First-principles data

r2SCAN gives intermetallic WCoNi2 (space group I4/mmm, tetragonal) a lowest ω_opt(Γ) (< 0 if imaginary) of 164.1 cm⁻¹.
r²SCAN+rVV10 gives an ultrathin sheet of palladium tin selenide PdSnSe4 (space group P2/m, monoclinic) (3-layer) a conduction band minimum below the vacuum level of 5.30 eV.
MS-B86bl predicts that substitutional Ag on the Rh site in intermetallic TaNbMoRh (space group F-43m, cubic) (sublattice concentration 1/8) has an electronic DOS in a window of about ±0.4 eV centered on the Fermi energy of 0.838 states/eV per atom.
r²SCAN+rVV10 gives the (11-20) facet of copper zinc telluride CuZnTe2 (space group P3m1, trigonal) (film thickness 8.3 Å) an electron work function of 5.45 eV.
SevenNet-0 (machine-learned potential) gives intermetallic Nb5Pt4Cu (space group P4/mmm, tetragonal) (remark: doubtful: it relaxed to a cell whose proportions differ from the given one's by over 8%) an average volume per atom of 16.4 Å3/atom.
PBEsol gives a neutral Ti monovacancy in a sheet of titanium zirconium molybdenum selenide Ti2ZrMoSe8 (24-site supercell) an electron work function of 5.51 eV.
r²SCAN+rVV10 gives the (110) intermetallic Ta2AuAl surface (space group P4/mmm, tetragonal) (film thickness 6.0 Å) (remark: doubtful: it includes the strain energy of another functional's geometry) a surface energy γ of 2.53 J m-2.
HSEsol gives the (100) surface of Y3AsS2 (space group Immm) (7.9 Å film) (remark: doubtful: it includes the strain energy of another functional's geometry) a surface energy γ of 1.33 J m-2.
r2SCAN gives a neutral Cs monovacancy in cesium titanium antimonide Cs2TiSb2 (space group Ibam, orthorhombic) (30-site supercell) a mean radial shift ⟨Δr⟩ of the defect's first neighbours (negative if inward) of -0.036 Å and a largest host-atom relaxation distance of 0.309 Å.
PBEsol+D3(BJ) predicts that Hg3AsS4Br (space group P6_3mc, hexagonal) has a calculated width of the largest electronic gap close to EF of 1.420 eV and a calculated energy of the lowest unoccupied state relative to the highest occupied state of 1.420 eV. Measurements on it find an optical gap of 2.43 eV (taken as an indirect gap, at room temperature, from a Tauc plot of absorption, on a single crystal).
PBEsol predicts that substitutional Cd on the W site in δ-tungsten mononitride (space group P-6m2, hexagonal) (sublattice concentration 1/18) has an electronic DOS in a window of about ±0.4 eV centered on the Fermi energy of 0.423 states/eV per atom.
PBEsol+DMFT predicts that LaFeSi2 (space group Cmcm) has a largest long-lived d-shell local moment in the paramagnetic state of 0.331 μB, a largest unscreened (instantaneous) d-shell local moment of 1.728 μB and a m*/m_band of 1.315.
r²SCAN+SOC predicts that a neutral Pt monovacancy (next to 2 Ir and 10 Pt) in intermetallic IrPt7 (space group Fm-3m, cubic) (Ir-rich limit, 32-atom supercell) (remark: doubtful: it includes the strain energy of another functional's geometry) has an E_f of 0.90 eV.
r2SCAN gives substitutional Ca on the Y site in ThSi2-type yttrium disilicide (space group I4_1/amd, tetragonal) (sublattice concentration 1/10) a substitution energy E_sub of 0.60 eV.
OFR2 gives Mo2WPt6Cu2Ni (space group Amm2, orthorhombic) a calculated band gap Eg of 0.00 eV.
HSE06 predicts that the (100) intermetallic KAu3Sn3 surface (space group Pmmn, orthorhombic) (film thickness 9.3 Å) has an electron work function of 3.84 eV.
HSE06 predicts that the (110) intermetallic Ti2RuNi2Al5 surface (space group P4/mmm, tetragonal) (film thickness 6.2 Å) has an electron work function of 4.37 eV.
PBEsol predicts that a neutral S monovacancy (next to 6 Ti) in ZrTi3C2S2 (space group P3m1, trigonal) (32-site supercell) has an electronic DOS in a window of about ±0.4 eV centered on the Fermi energy of 0.345 states/eV per atom.
PBEsol predicts that MnFeGe (space group Pnma) has a ΔEf of -0.14 eV per atom.
TM predicts that substitutional Ca on the Li site in lithium oxide LiO8 (space group P-1, triclinic) (sublattice concentration 1/4) (remark: doubtful: it includes the strain energy of another functional's geometry) has a substitution energy E_sub of -2.13 eV.
r²SCAN+rVV10 predicts that S substituting for O (3-fold site) in PdAgO3 (space group Cmmm) (1 in 18) (remark: doubtful: it includes the strain energy of another functional's geometry) has a substitution energy E_sub of 1.15 eV.
r2SCAN gives Ta2W4PS9Se2 (space group P1, triclinic) (intermediate defect pair) (remark: doubtful: it includes the strain energy of another functional's geometry) a pair binding energy (negative = bound) of -0.008 eV.
HSEsol gives substitutional Cu on the Ta site in wolframite indium tantalate (sublattice concentration 1/4) a calculated width of the largest electronic gap close to EF of 3.554 eV and a calculated energy of the lowest unoccupied state relative to the highest occupied state of 1.423 eV.
PBEsol gives the (010) facet of gold cobalt sulfide AuCoS2 (space group P2/c, monoclinic) (film thickness 13.2 Å) an electron work function of 5.09 eV.
GAM predicts that the (10-10) surface of Sc3RuPt2 (space group P-3m1) (15.8 Å film) has an electronic DOS in a window of about ±0.2 eV centered on the Fermi energy of 0.599 states/eV per atom.
r2SCAN gives Se substituting for Br in CsO3Br (space group R3m) (1 in 9) a net spin magnetization integrated over the cell of 1 μB and a largest atomic spin magnetic moment of 0.203 μB.
BEEF-vdW predicts that intermetallic Nb2WCo4Ag (space group Pmmm, orthorhombic) has a calculated band gap Eg of 0.00 eV.
r2SCAN predicts that Sc4Rh2NiGa (space group R-3m) has an electronic DOS in a window of about ±0.2 eV centered on the Fermi energy of 0.547 states/eV per atom.
MACE-MPA-0 (machine-learned potential) gives H substituting for O (site 3 of 8) in SiO2 (space group P1) (1 in 32) a substitution energy E_sub of 5.42 eV.
optPBE-vdW predicts that the (10-10) facet of zirconium copper telluride Zr6CuTe2 (space group P-62m, hexagonal) (film thickness 13.1 Å) (remark: doubtful: it includes the strain energy of another functional's geometry) has a surface energy γ of 1.33 J m-2.
LDA predicts that substitutional Rh on the Ti site in AlB2-type titanium diboride (sublattice concentration 1/8) has an electronic DOS in a window of about ±0.4 eV centered on the Fermi energy of 0.241 states/eV per atom.
HSEsol gives a neutral Ti vacancy (site 1 of 2) in Ti2GaGe3 (space group Amm2) (54-atom cell) an electronic DOS in a window of about ±0.4 eV centered on the Fermi energy of 0.305 states/eV per atom.